First-principles data

Calculations on PbSn2S3 (No. 164) (-2.25% uniaxial deformation along [1-100]) with r²SCAN yield a lattice constant a of 4.085 Å, a lattice constant c of 10.25 Å, a density of 5.980 g/cm³, a mean distance to the nearest neighbour of 2.901 Å, a shortest distance from S to its first shell of neighbours of 2.887 Å and a longest distance from S to its first shell of neighbours of 2.976 Å.

Calculations on Ti3RuZn2 (No. 123) (+1% uniaxial deformation along [001]) with r²SCAN yield a lattice constant a of 3.093 Å, a lattice constant c of 9.422 Å, a density of 6.918 g/cm³, a mean distance to the nearest neighbour of 2.683 Å, a shortest distance from Ru to its first shell of neighbours of 2.656 Å and a longest distance from Ru to its first shell of neighbours of 2.656 Å.

Calculations on Sr4CuAuAs2 (No. 123) (P4/mmm ordering, 33% unlike pairs) with r²SCAN yield a lattice constant a of 5.384 Å, a lattice constant c of 7.607 Å, a density of 5.729 g/cm³ and a mean distance to the nearest neighbour of 3.265 Å.

With HSE06+D3, we obtain for C5H8Te3 (No. 15) (at p = 4 GPa) a lattice constant a of 10.88 Å, a lattice constant b of 8.150 Å, a lattice constant c of 8.965 Å, a density of 3.887 g/cm³, a mean distance to the nearest neighbour of 1.323 Å and a shortest distance from Te to its first shell of neighbours of 2.014 Å.

With r²SCAN+D3(BJ), we obtain for C7H7ClO4 (No. 2) (remark: doubtful: two programs disagree under rVV10) a lattice constant a of 3.676 Å. Experiment gives it a = 3.729, b = 8.243, c = 13.056 Å (single crystal, 120 K, single-crystal diffraction, on the paper's own axes).

Calculations on ordered Cu3Si0.5Ge0.5 (No. 25) with r²SCAN yield a lattice constant a of 4.126 Å, a lattice constant b of 5.206 Å, a lattice constant c of 4.479 Å, a density of 8.319 g/cm³, a mean distance to the nearest neighbour of 2.531 Å and a shortest distance from Si to its first shell of neighbours of 2.520 Å.

Calculations on YFeGa (No. 129) with r²SCAN yield a lattice constant a of 4.249 Å, a lattice constant c of 6.249 Å, a density of 6.312 g/cm³, a mean distance to the nearest neighbour of 2.559 Å, a shortest distance from Ga to its first shell of neighbours of 2.428 Å and a longest distance from Ga to its first shell of neighbours of 2.428 Å.

Calculations on CaAg2S2 (No. 164) (at p = 10 GPa) with HSE06 yield a lattice constant a of 4.047 Å, a lattice constant c of 6.520 Å, a density of 5.744 g/cm³, a mean distance to the nearest neighbour of 2.579 Å, a shortest distance from Ca to its first shell of neighbours of 2.749 Å and a longest distance from Ca to its first shell of neighbours of 2.749 Å.

Calculations on Nb3VO10 (No. 1) with r²SCAN yield a lattice constant a of 4.833 Å, a lattice constant b of 5.516 Å, a lattice constant c of 6.725 Å, a density of 5.001 g/cm³, a mean distance to the nearest neighbour of 1.816 Å and a shortest distance from Nb to its first shell of neighbours of 1.775 Å.

Calculations on TaPt2S3Se3 (No. 8) with r²SCAN+rVV10 yield a lattice constant a of 13.03 Å, a lattice constant b of 3.557 Å, a lattice constant c of 8.418 Å, a density of 8.007 g/cm³, a mean distance to the nearest neighbour of 2.428 Å and a β of the conventional cell of 105.9 °.

With r²SCAN, we obtain for trirutile-type MgBi2O6 (+1.5% uniaxial deformation along [110]) a lattice constant a of 4.888 Å, a lattice constant c of 9.724 Å, a density of 7.694 g/cm³, a mean distance to the nearest neighbour of 2.091 Å, a shortest distance from O to its first shell of neighbours of 2.074 Å and a longest distance from O to its first shell of neighbours of 2.136 Å. In the lab, unstrained MgBi2O6 (P42/mnm) shows a = 4.826, c = 9.719 Å (powder).

With r²SCAN, we obtain for Sc2FeRu3C2P2 (No. 8) ((100)-plane biaxial strain: +0.8%) a lattice constant a of 10.88 Å, a lattice constant b of 3.596 Å, a lattice constant c of 6.821 Å, a density of 6.655 g/cm³, a mean distance to the nearest neighbour of 2.040 Å and a shortest distance from Sc to its first shell of neighbours of 2.478 Å.

With HSE06, we obtain for ilmenite-type magnesium metagermanate (-0.5% uniaxial deformation along [0001]) a lattice constant a of 4.940 Å, a lattice constant c of 13.67 Å, a density of 4.998 g/cm³, a mean distance to the nearest neighbour of 1.890 Å, a shortest distance from Ge to its first shell of neighbours of 1.858 Å and a longest distance from Ge to its first shell of neighbours of 1.945 Å. Experiment gives unstrained MgGeO3 (ilmenite, R-3) a = 4.932, c = 13.723 Å (40 K, X-ray powder diffraction) and a density of 4.97 g/cm³.

With PBEsol, we obtain for RhCo3 (No. 187) a lattice constant a of 2.553 Å, a lattice constant c of 8.072 Å, a density of 10.19 g/cm³, a mean distance to the nearest neighbour of 2.460 Å, a shortest distance from Rh to its first shell of neighbours of 2.553 Å and a longest distance from Rh to its first shell of neighbours of 2.570 Å.

With r²SCAN, we obtain for Cs3AuGe4 (Pmmn) (-1.2% biaxial strain in the (001) plane) a lattice constant a of 7.173 Å, a lattice constant b of 12.99 Å, a lattice constant c of 6.178 Å, a density of 5.112 g/cm³, a mean distance to the nearest neighbour of 2.954 Å and a shortest distance from Ge to its first shell of neighbours of 2.543 Å. Experimentally, Cs3AuGe4 (Pmmn) has a = 7.179, b = 12.993, c = 6.122 Å (diffraction, on the paper's own axes).

Calculations on Hf3Mn2Ag (P4/mmm) (at 15 GPa) with r²SCAN yield a lattice constant a of 3.076 Å, a lattice constant c of 9.845 Å, a density of 13.43 g/cm³, a mean distance to the nearest neighbour of 2.662 Å, a shortest distance from Hf to its first shell of neighbours of 2.594 Å and a longest distance from Hf to its first shell of neighbours of 3.076 Å.

With r²SCAN, we obtain for In2Al2NAs3 (Pmm2) (-1% uniaxial strain along [001]) a lattice constant a of 4.018 Å, a lattice constant b of 7.934 Å, a lattice constant c of 5.417 Å, a density of 5.023 g/cm³, a mean distance to the nearest neighbour of 2.254 Å and a shortest distance from Al to its first shell of neighbours of 1.901 Å.

Calculations on ordered In0.625Ga0.375As (No. 25) with r²SCAN yield a lattice constant a of 4.196 Å, a lattice constant b of 8.396 Å, a lattice constant c of 11.93 Å, a density of 5.462 g/cm³ and a mean distance to the nearest neighbour of 2.533 Å.

Calculations on ZrSeTe (No. 12) (-0.8% uniaxial deformation along [010]) with r²SCAN+D3(BJ) yield a lattice constant a of 14.52 Å, a lattice constant b of 3.860 Å, a lattice constant c of 6.738 Å, a density of 5.820 g/cm³, a mean distance to the nearest neighbour of 2.752 Å and a shortest distance from Zr to its first shell of neighbours of 2.672 Å.

Calculations on W2AlInO8 (No. 8) with r²SCAN yield a lattice constant a of 9.308 Å, a lattice constant b of 5.961 Å, a lattice constant c of 4.730 Å, a density of 8.078 g/cm³, a mean distance to the nearest neighbour of 1.938 Å and a β of the conventional cell of 93.05 °.

With HSE06+D3, we obtain for C30H12O4 (P-1) a lattice constant a of 9.085 Å, a lattice constant b of 9.343 Å, a lattice constant c of 11.97 Å, a density of 1.615 g/cm³, a mean distance to the nearest neighbour of 1.212 Å and a shortest distance from H to its first shell of neighbours of 1.076 Å. Measurements on C30H12O4 (P-1) find a = 9.009, b = 9.437, c = 12.056 Å (single crystal, 298 K, synchrotron single-crystal X-ray diffraction, on the paper's own axes).

Calculations on Sb2S3 (R-3c) (at 0.5 GPa) with HSE06 yield a lattice constant a of 7.560 Å, a lattice constant c of 17.05 Å, a density of 4.011 g/cm³, a mean distance to the nearest neighbour of 2.531 Å, a shortest distance from Sb to its first shell of neighbours of 2.531 Å and a longest distance from Sb to its first shell of neighbours of 3.102 Å. In experiments on Sb2S3 (black, Pnma) at ambient pressure, the density is 4.64 g/cm³ (298 K).

With PBEsol, we obtain for AgBiS (No. 1) (at p = 4 GPa) a lattice constant a of 4.264 Å, a lattice constant b of 5.572 Å, a lattice constant c of 6.154 Å, a density of 8.390 g/cm³, a mean distance to the nearest neighbour of 2.520 Å and a shortest distance from Ag to its first shell of neighbours of 2.398 Å.

Calculations on Fe7GaAl4 (No. 164) with r²SCAN yield a lattice constant a of 4.136 Å, a lattice constant c of 10.19 Å, a density of 6.252 g/cm³ and a mean distance to the nearest neighbour of 2.466 Å.